cubic diamond (C), (110)-oriented surface, 8.8 Å film, hydrogen-capped by vdW-DF2 → valence band maximum below the vacuum level 3.79 eV
SbPO4 (P21/m) by PBE+D3(BJ) → mean atomic volume 13.5 Å^3/atom
α-GeS, nanosheet, 3 layers by HSE03 → valence band maximum below the vacuum level 5.18 eV [measured: GeS (orthorhombic (GeS-type, Pnma)): ionisation energy 5.7 eV (photoemission)]
hexagonal WSeTe (P-6m2), neutral selenium antisite on the tellurium site, 24-atom cell, from the pure elements by PET-OMat-S (machine-learned potential) (remark: doubtful: it includes the strain energy of another functional's geometry) → defect formation energy -0.84 eV
ZrAs2 (Pnma), (001) surface, 4.5 Å film by DFT (PBE) (remark: doubtful) → density of states within about 0.2 eV of the Fermi energy 0.126 states/eV per atom
rhombohedral bismuth ruthenium oxide (BiRuO<sub>3</sub>) (R3c), (11-20)-oriented surface, 5.8 Å film by r2SCAN meta-GGA → E<sub>vac</sub> − E<sub>F</sub> 4.39 eV
tetragonal PbZrGeSiO<sub>8</sub> (I-4) by RPBE (remark: doubtful: it includes the strain energy of another functional's geometry) → ΔE<sub>mix</sub> vs. I-4 Zr<sub>2</sub>GeSiO<sub>8</sub> and I-4 Pb<sub>2</sub>GeSiO<sub>8</sub> -5.187 meV per atom
ZrSiO<sub>4</sub>, (001)-oriented slab, about 13 Å thick, with Se for the outermost O by r2SCAN+D3(BJ)-ATM → computed E<sub>gap</sub> 0.70 eV